Calculated properties

compound & space group & system & experiment & functional & remark & result \\
\hline
MnTe$_{2}$S$_{6}$ & C2/m & neutral manganese antisite on the tellurium site, relative to the pure elements, supercell of 27 atoms & - & DFT-LDA & doubtful: it includes the strain energy of another functional's geometry & formation energy -1.48 eV \\
Sc$_{6}$AsS$_{5}$ & C2/m & - & - & HSE & - & calculated bandgap energy 0.00 eV \\
chalcopyrite AgAlTe$_{2}$ & - & tungsten incorporated on the silver sublattice, 1/8 substitution & undoped AgAlTe2 (I-42d): band gap = 2.3 eV & B1WC & doubtful: a missing or small moment may come from starting with too little spin, or none & calculated maximum bandgap in the neighbourhood of the Fermi energy 0.720 eV; calculated HOMO-LUMO energy gap ΔE$_{HL}$ 0.000 eV; total spin magnetic moment of the cell 1 μB; maximum site-projected spin moment 0.540 μB \\
LaY$_{2}$In$_{3}$Se$_{6}$ & C2/m & - & - & PET-OMAD-S (machine-learned potential) & - & modulus of rigidity (Hill average) 18.20 GPa; Young's modulus (Voigt–Reuss–Hill average) 47.43 GPa; maximum zone-centre vibrational frequency of the computational cell 182.5 cm-1; E$_{mix}$ (ref. YInSe$_{2}$ and LaInSe$_{2}$, both R-3m) 4.727 meV per atom; ν (Hill average) 0.303; longitudinal wave speed c$_{L}$ in a polycrystal 3.402 km/s \\
rocksalt YN & Fm-3m & - & - & HLE16 & - & electron effective mass m* 0.28 mₑ \\
Sn$_{2}$SiGe$_{3}$ & Pmm2 & nitrogen incorporated on the germanium sublattice (next to 2 Ge and 2 Si), 1/12 substitution & - & MACE-MPA-0 (machine-learned potential) & - & ΔE$_{sub}$ 1.33 eV \\
W$_{4}$Mo$_{4}$Cr & Fmmm & (0 0 1)-oriented surface, 13.2 Å thick film & - & r²SCAN & - & density of states within about 0.2 eV of the Fermi energy 0.714 states/eV per atom \\
Hg$_{2}$SO$_{4}$ & P2/c & neutral sulfur-site vacancy, relative to the pure elements, supercell of 28 atoms & - & MACE-MPA-0+D3(BJ) (machine-learned potential) & - & formation energy 7.81 eV \\
Rh$_{4}$Cu$_{5}$ & I4/mmm & - & - & DFT-LDA & - & density of states within about 0.4 eV of the Fermi energy 1.054 states/eV per atom \\
ZrTiSiGe & Pm & neutral zirconium antisite on the titanium site (7-fold site), supercell size: 32 atoms & - & r²SCAN & doubtful: the average over energy may be far from the value at the Fermi level itself, and can even change the other way & density of states within about 0.4 eV of the Fermi energy 0.394 states/eV per atom \\
TiNbMnRu & F-43m & - & - & r²SCAN & - & average volume per atom 14.4 Å3/atom \\
HfZrNi$_{3}$ & Cmc2$_{1}$ & - & - & DFT-LDA & - & calculated bandgap energy 0.00 eV \\
Pb$_{2}$SnSeTe$_{2}$ & P3m1 & neutral selenium antisite on the tin site, relative to the pure elements, supercell of 24 atoms & - & GGA-PBEsol & doubtful & formation energy 1.96 eV \\
MgCdZnS$_{3}$ & Imm2 & (0 1 0)-oriented surface, 7.9 Å thick film & - & HSE & - & IP 6.73 eV \\
TiSi3C4 & Amm2 & V substituting for Ti, 1 in 6 & - & PBE0-1/3 & doubtful & calculated maximum bandgap in the neighbourhood of the Fermi energy 3.057 eV \\
HfMo$_{3}$Se$_{2}$Te$_{6}$ & P3m1 & - & - & r2SCAN+rVV10 & - & density of states within about 0.4 eV of the Fermi energy 0.218 states/eV per atom \\
clausthalite (PbSe) & - & titanium incorporated on the lead sublattice, 1/16 substitution & undoped PbSe (halite, Fm-3m): band gap = 0.27 eV & optB88-vdW & - & calculated maximum bandgap in the neighbourhood of the Fermi energy 0.633 eV \\
perovskite CsCaH3 & Pm-3m & - & - & HSEsol & - & calculated bandgap energy 4.08 eV \\
Ti6CoNi2Pd3 & Cmmm & - & - & r2SCAN+rVV10 & - & average volume per atom 14.1 Å3/atom \\
Ti$_{4}$Ta$_{3}$NbC$_{8}$ & P-1 & - & - & r²SCAN & - & density of states within about 0.4 eV of the Fermi energy 0.288 states/eV per atom \\
Hf2Ta2SSe7 & P3m1 & neutral Se vacancy (site 4 of 7), 36-atom cell & - & HSE06+D3(BJ) & doubtful: the cell's symmetry or starting geometry may have kept it from a lower structure & density of states within about 0.4 eV of the Fermi energy 0.420 states/eV per atom \\
HfTi$_{3}$P$_{2}$ & I4mm & - & - & SevenNet-0 (machine-learned potential) & - & bulk modulus B$_{0}$ 149 GPa \\
Rb$_{2}$PBr$_{5}$ & I4mm & (1 0 0)-oriented surface, 19.3 Å thick film & - & HSE & - & calculated smallest direct gap 3.057 eV \\
LaFeSn$_{3}$ & I4mm & (1 0 0)-oriented surface, 4.7 Å thick film & - & GGA-PBEsol & - & density of states within about 0.2 eV of the Fermi energy 0.840 states/eV per atom; spin polarisation near the Fermi level -60.06 %; maximum site-projected spin moment 2.470 μB \\
NbRhNi$_{2}$ & Pmmn & (1 0 0)-oriented surface, 8.5 Å thick film & - & SevenNet-l3i5 (machine-learned potential) & - & specific surface energy 1.62 J/m^2 \\
Cu$_{4}$ICl$_{3}$ & P-43m & - & - & GGA-PBEsol & doubtful & average high-frequency dielectric constant 7.223; orientationally averaged refractive index in the long-wavelength limit 2.688 \\
geikielite (MgTiO3) & R-3 & Ag substituting for Ti, 1 in 8 & - & PBEsol+SOC & - & total spin magnetic moment of the cell 0.998 μB; maximum site-projected spin moment 0.318 μB; maximum on-site orbital magnetic moment (absolute value) 0.035 μB \\
Ti$_{2}$O$_{3}$ & Immm & nitrogen incorporated on the oxygen sublattice (site 1 of 2), 1/27 substitution & - & HISS & doubtful: the cell isn't fully relaxed & density of states within about 0.4 eV of the Fermi energy 0.116 states/eV per atom \\
Zn$_{2}$Ge$_{3}$O$_{8}$ & C2/m & - & - & r²SCAN & - & formation energy per atom -1.75 eV per atom \\
beta-TaNO & P21/c & - & band gap = 2.4 eV (powder, diffuse reflectance) & DFT-LDA & - & calculated maximum bandgap in the neighbourhood of the Fermi energy 1.821 eV; calculated HOMO-LUMO energy gap ΔE$_{HL}$ 1.821 eV \\
TiNiSi & P-62m & (10-10)-oriented surface, 15.7 Å thick film & - & SevenNet-0 (machine-learned potential) & - & specific surface energy 2.33 J/m^2 \\
MnNi$_{5}$ & - & (10-10)-cut slab, ~7 Å thick ({11-20} of the parent hexagonal lattice) & - & BLYP & - & density of states within about 0.2 eV of the Fermi energy 1.569 states/eV per atom; spin polarisation near the Fermi level -49.26 %; maximum site-projected spin moment 3.078 μB \\